Computed values

- Cu-In compound CuIn (space group R3̄m): r2SCAN meta-GGA electronic density of states near the Fermi level (within about 0.2 eV) 0.347 states/eV per atom, Fermi velocity averaged over the Fermi surface 12.54 10⁵ m/s
- calcium thallium silicide (CaTl₂Si₂) (space group P4mm), +1% (110) biaxial strain: revPBE+D3(BJ) cell volume per atom 29.0 Å³/atom
- IrCoAl2 (space group P4/mmm), +0.8% uniaxial strain along [100]: GGA-PBEsol electronic density of states near the Fermi level (within about 0.2 eV) 0.301 states/eV per atom, Fermi velocity averaged over the Fermi surface 4.134 10⁵ m/s, spin polarisation near the Fermi level 17.09 %, maximum local spin moment 0.274 μ_B, elastic strain energy 0.664 meV atom⁻¹, σ (uniaxial, tension positive) 2.209 GPa
- AlB₄N₅ (space group Cm), under 4 GPa: GFN1-xTB (tight binding) calculated lowest direct bandgap 1.340 eV
- CCa₂PY (space group P4/mmm): r2SCAN meta-GGA E_f -0.59 eV atom⁻¹
- CdHgS2 (space group P3m1), +2.4% biaxial strain in the (10-10) plane: HSE06@PBE calculated lowest direct bandgap 0.983 eV
- Zn2SSe (space group P3m1): LAK direction-averaged hole mass m_h (harmonic mean) 0.450 m_e
- ordered Ge₀.₃₇₅Si₀.₆₂₅ (space group Amm2), -2% (100) biaxial strain: SevenNet-0 (machine-learned potential) cell volume per atom 21.0 Å³/atom
- ordered Sc₀.₆In₀.₄N (space group Immm): MACE-MPA-0 (machine-learned potential) B_0 166 GPa
- ordered GeS₀.₅Se₀.₅ (space group Amm2): DFT-LDA calculated band gap 0.39 eV; vs lab value: GeS0.5Se0.5 (alloy, Pnma): band gap = 1.38 eV (polarised absorption and photoreflectance)
- ilmenite-type LiNbO₃ (space group R3̄): SevenNet-0+D3(BJ) (machine-learned potential) cell volume per atom 11.2 Å³/atom; vs lab value: volume = 11.26 Å³/atom (diffraction)
- W3MoS4Te4 (space group Pm): r2SCAN+rVV10 (remark: doubtful: it includes the strain energy of another functional's geometry) E_f -0.42 eV atom⁻¹
- ordered Na₀.₅Li₀.₅Pd₃ (space group C2/m), +2% (001) biaxial strain: r2SCAN meta-GGA cell volume per atom 15.2 Å³/atom
- barium chromium oxide (BaCrO₃) (space group Pm3̄m), at the lattice parameters of BaMoO₃: GGA-PBEsol magnetic moment per atom 0.40 μB per atom
- HfZrGe2O8 (space group I-4): revTPSS (remark: doubtful) direction-averaged hole mass m_h (harmonic mean) 1.394 m_e
- InGaPAs (space group Pm), +2.4% biaxial strain in the (100) plane, other dimensions held: HSE06@PBE calculated band gap 0.87 eV
- ordered W₀.₅Mo₀.₅S₂ (space group Pmma), at the lattice parameters of WMoSe₄: r2SCAN+rVV10 direction-averaged hole mass m_h (harmonic mean) 0.751 m_e
- sodium manganese arsenide (NaMnAs) (space group P4/nmm), under +6.75% shear between [110] and [001]: LDA+U magnetic moment per atom 0.00 μB per atom
- cesium lithium tantalum oxide (CsLiTa₂O₆) (space group Pmm2): MACE-MPA-0 (machine-learned potential) (remark: doubtful: it relaxed to a cell whose proportions differ from the given one's by over 8%) E_f -2.75 eV atom⁻¹
- Ni20B6Sn3 (space group Fm-3m), +3% uniaxial strain along [111], other dimensions held: r2SCAN meta-GGA maximum local spin moment 0.062 μ_B, elastic strain energy 9.136 meV atom⁻¹, σ (uniaxial, tension positive) 9.253 GPa
- lithium oxide (Li₂O) (space group Fm3̄m): PBE+D4 direction-averaged hole mass m_h (harmonic mean) 1.357 m_e, G_Hill 71.57 GPa, Young's modulus E in the Hill approximation 166.3 GPa, c11 208.3 GPa, c12 18.93 GPa; vs lab value: Young's modulus = 140 GPa (ceramic), C11 = 202 GPa (300 K, inelastic neutron scattering), C12 = 21.5 GPa (300 K, inelastic neutron scattering)
- GeO₁₂Si₄Zr (space group C2): GGA-PBEsol cell volume per atom 14.2 Å³/atom
- ordered GeS₀.₅Te₀.₅ (space group P4/mmm), under 6 GPa: rVV10 calculated band gap 0.00 eV
- AlBiLaO₆Sc (space group R3): GGA-PBE G_Hill 46.44 GPa, Young's modulus E in the Hill approximation 125.6 GPa, c11 238.2 GPa, c12 144.3 GPa, c13 96.28 GPa
- FeCo9 (space group P-6m2), +1.5% uniaxial strain along [1-100]: GGA-PBEsol magnetic moment per atom 1.68 μB per atom
- scandium aluminum nitride (Sc₅AlN₆) (space group C2/m), uniaxial strain ∥ [100]: +1%: GGA-PBE elastic strain energy 1.263 meV atom⁻¹, σ (uniaxial, tension positive) 3.872 GPa
- ordered Hf₀.₅Zr₀.₅O₂ (space group Pmmn), +2% (001) biaxial strain: PET-OMAD-S+D3(BJ) (machine-learned potential) cell volume per atom 11.1 Å³/atom
- Mn-Fe-Pt-Ni compound MnFePtNi (space group Pmmm), uniaxial strain ∥ [001]: +3%: GGA-PBEsol cell length a 3.602 Å, b-axis lattice constant 3.623 Å, lattice parameter c 3.791 Å, density 12.24 g cm⁻³, mean nearest-neighbour (NN) spacing 2.554 Å, minimum first-shell distance around Pt 2.554 Å
- C₆HfSi₅ (space group P3m1): GFN1-xTB (tight binding) calculated lowest direct bandgap 1.377 eV
- titanium tantalum carbide (TiTaC) (space group Imma), +2.25% (001) biaxial strain: PET-OMAD-S (machine-learned potential) elastic strain energy 3.041 meV atom⁻¹, average in-plane normal stress (+ tensile, − compressive) 1.557 GPa
- titanium niobium germanide (Ti₅Nb₅Ge₆) (space group Amm2), uniaxial strain ∥ [100]: +3.6%: CHGNet 0.3.0 (machine-learned potential) cell volume per atom 17.3 Å³/atom
- 1T-HfSe₂: PBE+D3(BJ) calculated lowest direct bandgap 1.366 eV; vs lab value: smallest direct gap = 2.02 eV (1T, reflectivity)